DFT results

Within DFT-PBEsol, SnSi5Ge6 [Cm] (+1% uniaxial strain along [010]) is found to have a lattice parameter a of 13.21 Å, a b lattice parameter of 4.030 Å, a lattice constant c of 11.25 Å, a mass per unit volume of 4.254 g/cm3, an average nearest-neighbour interatomic distance of 2.416 Å and a shortest Si–neighbor distance in the first coordination shell of 2.377 Å.

PdF2-type magnesium fluoride was studied in DFT-PBE, where its effective mass of electrons equals 0.50 mₑ.

rock-salt aluminum nitride (ε$_{biax}$ = -2% in the (001) plane) was studied in MEAM (force field), where its volume per atom equals 8.4 A^3/atom. Experimentally, unstrained AlN (P63mc) has a volume of 10.43 Å³/atom (diffraction).

Within DFT-PBEsol, L11 CuNi (ε$_{biax}$ = +2% in the (0001) plane) (remark: doubtful) is found to have a net magnetic moment μ of 0.05 μB/atom.

Al$_{3}$Ga$_{2}$BN$_{6}$ [No. 156] was studied in PET-OMAD-S (machine-learned potential), where its ΔH$_{f}$ equals -0.99 eV per atom.

TiNi2Al [Fm-3m] was studied in DFT-PBE, where its elastic constant C$_{44}$ equals 96.58 GPa, its Poisson's ratio (Hill) equals 0.326, its speed of sound (longitudinal, polycrystalline) equals 6.359 km s⁻¹, its transverse acoustic velocity v$_{T}$ in polycrystalline form equals 3.235 km s⁻¹ and its Debye temperature derived from elastic moduli equals 461.1 K. As measured, it has a Debye temperature of 411 K (calorimetric, low-temperature specific heat).

MoTi [No. 166] was studied in DFT-PBE, where its electronic DOS in a window of about ±0.2 eV centered on the Fermi energy equals 1.303 states/eV per atom and its total energy with respect to the Cmmm structure equals 257.4 meV atom⁻¹.

SnAl$_{6}$ZnN$_{8}$ [No. 6] ([010] axis strained uniaxially by -1.5%) was studied in DFT-PBE, where its largest Al–ligand distance in the first coordination shell equals 1.958 Å and its average lateral strain equals 0.352 %.

Within PBE+D3(BJ), ZnSnO$_{2}$ [No. 99] is found to have a calculated band gap of 1.46 eV.

Within DFT-PBE, Mn4InAlC2 [P-6m2] (on the lattice of Ti4InAlC2) is found to have a net magnetic moment μ of 1.19 μB/atom.

Within DFT-PBEsol, tricobalt carbide [No. 62] is found to have a largest C–ligand distance in the first coordination shell of 1.955 Å.

A two-dimensional crystal of zirconium ditelluride (uniaxial strain ε$_{xx}$ = +1%, x ∥ shortest lattice vector) was studied in DFT (LDA), where its electronic DOS in a window of about ±0.2 eV centered on the Fermi energy equals 0.304 states/eV per atom, its elastic strain energy equals 0.738 meV atom⁻¹ and its σ$_{2D}$ (uniaxial, tensile positive) equals 0.429 N/m.

Within BLYP, CoWGe [No. 189] (remark: doubtful: it includes the strain energy of another functional's geometry) is found to have a ΔH$_{f}$ of 0.29 eV per atom.

Zn$_{2}$Ni$_{3}$Pd$_{3}$N$_{2}$ [No. 99] was studied in MACE-MPA-0 (machine-learned potential), where its volume per atom equals 12.4 A^3/atom.

Within DFT (LDA), trigonal tellurium ([1-100] axis strained uniaxially by +1.2%) is found to have a volume per atom of 32.3 A^3/atom. Measurements on unstrained Te (P3121) find a volume of 33.99 Å³/atom (diffraction).

Within DFT-PBEsol, a two-dimensional crystal of Bi$_{2}$MnTe$_{4}$ is found to have a CBM depth below vacuum of 4.16 eV.